Calculated properties

## Ni₃RuSi₄ [Pm]
r2SCAN+rVV10 results
formation energy per atom: -0.5 eV atom⁻¹

## CoPdSi [F-43m]
PET-OMat-S (machine-learned potential) results
longitudinal wave velocity of the polycrystalline aggregate: 5.622 km/s
transverse sound velocity v_t of the polycrystalline aggregate: 2.713 km/s
θ_D from the mean sound velocity: 377.6 K

## tin(IV) oxide [I4/mmm]
rigid-ion Morse (force field) results
mean atomic volume: 30 Å³/atom
experimental value: SnO2 (P42/mnm): volume 11.92 Å³/atom (diffraction)

## Mo₂K₃OBr₁₀ [I4/mmm]
MACE-MPA-0 (machine-learned potential) results
remark: without LO-TO splitting
highest-frequency Γ mode without LO–TO splitting: 241 cm-1

## ZrSnTe4, sheet, -2% biaxial strain in its plane
PBE results
theoretical bandgap: 0.0 eV

## WSeS [P-6m2], +2.4% biaxial strain in the (0001) plane
LDA results
theoretical lowest direct bandgap: 1.258 eV
experimental value: WSeS (alloy, P63/mmc): optical gap 1.77 eV (1 layer, micro-photoluminescence peak)

## Al₄NiIr₂Co [I4mm]
SevenNet-l3i5 (machine-learned potential) results
remark: doubtful: it relaxed to a cell whose proportions differ from the given one's by over 8%; without LO-TO splitting
highest-frequency Γ mode without LO–TO splitting: 369 cm-1

## TiGe [F-43m], at the lattice parameters of SnGe
r²SCAN results
G_H: 6.19 GPa
isotropic Young's modulus in the Voigt–Reuss–Hill (VRH) scheme: 17.53 GPa
elastic constant C11: 39.21 GPa
elastic constant C12: 32.04 GPa
elastic constant C44: 8.93 GPa

## WP2 [C2/m], at 1.5 GPa
r²SCAN results
a: 8.461 Å
lattice constant b: 3.181 Å
c lattice constant: 7.461 Å
calculated density: 9.321 g/cm³
⟨d_NN⟩: 2.378 Å
shortest P nearest-neighbour distance: 2.177 Å
experimental value: WP2 (alpha, monoclinic OsGe2-type, C2/m): a = 8.49, b = 3.162, c = 7.456 Å (single crystal, single-crystal X-ray diffraction, on the paper's own axes); WP2 (α, C2/m) at ambient pressure: density 9.3 g/cm³

## Ta₂AgS₄, free-standing 2D crystal
PBEsol results
⟨d_NN⟩: 2.498 Å
thickness between the outermost atoms: 10.00 Å
a: 3.340 Å
average distance from the Ag site to its 6 nearest neighbors: 2.729 Å

## gallium mononitride [P6₃/mmc]
PET-OMat-S (machine-learned potential) results
remark: doubtful: it includes the strain energy of another functional's geometry
formation energy per atom: -0.1 eV atom⁻¹
experimental value: GaN (P63mc): formation enthalpy -0.67 eV per atom (a quantity whose measured values have been debated)

## Si₂GeO₆ [C222], ε_biax = -3% in the (100) plane
PBEsol results
theoretical lowest direct bandgap: 4.672 eV

## CoNi3Si8 [Pmmm], +1.2% uniaxial strain along [001]
MACE-MPA-0 (machine-learned potential) results
elastic strain energy: 0.983 meV/atom
uniaxial stress σ (positive in tension): 1.974 GPa

## hafnium oxysulfide [P2₁3]
MACE-MPA-0 (machine-learned potential) results
longitudinal wave velocity of the polycrystalline aggregate: 5.131 km/s
transverse sound velocity v_t of the polycrystalline aggregate: 2.708 km/s
θ_D from the mean sound velocity: 363.1 K

## cubic perovskite MgAgF₃
WC results
B_0: 88 GPa

## BIT [C2/m]
PW91 results
theoretical bandgap: 1.8 eV
experimental value: Bi4Ti3O12 (phase not stated): band gap 2.9 eV (photocatalyst sample)

## Lu2InGaO6 [P-3m1]
SevenNet-l3i5 (machine-learned potential) results
elastic constant C11: 203.8 GPa
elastic constant C12: 205.1 GPa
elastic constant C13: 71.85 GPa
elastic constant C33: 219.9 GPa
elastic constant C44: 48.56 GPa

## Ge₃S₂Se [I4/mmm]
PBEsol results
calculated density: 5.025 g/cm³
⟨d_NN⟩: 2.653 Å
a: 3.834 Å
c lattice constant: 16.23 Å
average distance from the Ge site to its 6 nearest neighbors: 2.709 Å

## ordered Hf₀.₂₅Zr₀.₇₅Si₀.₅Ge₀.₅ [Pm]
vdW-DF-cx results
average DOS within approximately ±0.2 eV of the Fermi level: 0.230 states/eV per atom

## AlBN₂ [P-3m1], at p = 4.5 GPa
PBEsol+D3 results
conduction-band effective mass: 0.56 m0

## ordered In₀.₅Ga₀.₅P [P3m1]
PBE results
elastic constant C33: 146.1 GPa
elastic constant C44: 31.52 GPa
ν_H: 0.257
estimated Vickers hardness (empirical correlation): 5.713 GPa
longitudinal wave velocity of the polycrystalline aggregate: 5.168 km/s
transverse sound velocity v_t of the polycrystalline aggregate: 2.955 km/s

## Al₂GaScAs₄ [I4/mmm]
PBEsol results
mean atomic volume: 19 Å³/atom

## ordered InP₀.₂₅As₀.₇₅ [P-43m], +1.6% [111] uniaxial strain
LDA results
remark: without LO-TO splitting
highest-frequency Γ mode without LO–TO splitting: 302 cm-1

## B2 ZnAu [Pm-3m]
LDA results
B_0: 158 GPa
experimental value: bulk modulus 138.4 GPa (single crystal, from measured elastic constants)

## ordered AlSe₀.₅S₀.₅, free-standing 2D crystal
WC results
theoretical bandgap: 2.0 eV

## BiLiBr₄, free-standing 2D crystal
HSE06 results
theoretical lowest direct bandgap: 3.566 eV

## Mn₃BaO₇ [Pmmn]
PBE+U results
mean atomic volume: 15 Å³/atom

## B32 InLi
r²SCAN results
average DOS within approximately ±0.2 eV of the Fermi level: 0.149 states/eV per atom

## Hf₂Ge₂PI [P4mm]
PBEsol results
mean atomic volume: 19 Å³/atom

## ReMoTe₄ [P-6m2]
r²SCAN results
average DOS within approximately ±0.2 eV of the Fermi level: 0.328 states/eV per atom
spin polarization near E_F: 79.40 %
highest spin moment of any atom: 1.010 μB

## CoIrGeSi [P2₁], -1.5% [100] uniaxial strain
PBE results
theoretical bandgap: 0.0 eV

## CuPt-ordered In₀.₅Ga₀.₅Sb, ε_biax = -0.8% in the (0001) plane
rSCAN results
theoretical bandgap: 0.0 eV
experimental value: unstrained In0.5Ga0.5Sb (alloy, F-43m): band gap 0.43 eV